Calculated properties

According to PBEsol, the (11-20) surface of InGaNAs in P3m1 (7.5 Å film) has a surface energy of 0.53 J/m².
According to PBE, a (11-20)-oriented NiCu2Al surface in P3m1, trigonal (d_slab = 8.0 Å) has a surface energy of 1.43 J/m².
According to HSE06+D3(BJ), a two-dimensional (2D) nanosheet of Sn2GeTe2Se4 (remark: doubtful: this k-mesh is coarse for a metal) has a work function of 5.24 eV.
At the PBEsol level, a (100)-oriented BAl2P2As surface in Imm2, orthorhombic (d_slab = 9.2 Å) shows an ionization potential of 5.55 eV.
Experimentally, WO2 (P21/c) has a work function of 4.95 eV. According to r²SCAN, a (110)-oriented rutile tungsten dioxide surface in P42/mnm, tetragonal (d_slab = 7.0 Å) has a work function of 5.47 eV.
According to PW91, a sheet of Hf2SnS6 in C2/m (1 layer) has a mean electron mass of 0.46 electron masses.
According to HSE06@PBE, ordered Hf0.5Zr2.5N4 in R-3m, rhombohedral has a computed band gap of 1.79 eV.
When ZnS (4-layer polytype, P63mc) is measured, the volume is 19.81 Å³/atom (diffraction). At the PET-OMAD-S (machine-learned potential) level, 6H-zinc sulfide shows a volume of 19.2 Å³ per atom.
According to PBE, beta-Sn3N4 in P63/m (remark: doubtful: it includes the strain energy of another functional's geometry) has an energy of formation of 0.45 eV per atom.
At the vdW-DF-cx level, a Mo dopant on a vanadium site in VCoSb in F-43m, cubic (site fraction 1/8) shows a density of states within about 0.4 eV of the Fermi level of 1.034 states/eV per atom, a spin polarisation near the Fermi level of 81.47 %, a net spin moment of the cell of 8.996 μB and a largest spin moment on one atom of 1.437 μB.
At the WC level, a (110)-oriented CuNi surface in P4/mmm, tetragonal (d_slab = 7.0 Å) shows a net moment of 0.28 μB per atom.
According to LDA, a two-dimensional (2D) nanosheet of WSSe in P-3m1, trigonal (1L) (remark: doubtful) has an ionization potential of 6.01 eV.
At the HSEsol level, the (100) surface of LaSi2NbO8 in I-4m2 (10.3 Å film) shows a computed band gap of 3.91 eV.
At the optB88-vdW level, neutral interstitial Li in orthorhombic palladium diselenide (supercell of 24 atoms, under selenium-rich conditions) (remark: doubtful: it includes the strain energy of another functional's geometry) shows a defect formation energy of -0.27 eV.
At the revPBE level, a two-dimensional (2D) nanosheet of Sn2GeBi3Sb3Se12 (remark: doubtful) shows an ionization potential of 5.30 eV.
At the PBEsol level, the neutral As vacancy in InGaPAs in R3m, rhombohedral (+1.5% biaxial epitaxial strain on (0001) (ordered-phase indexing), 28-atom simulation cell) shows a computed widest gap near the Fermi level of 0.612 eV and a computed gap between filled and empty levels of 0.000 eV.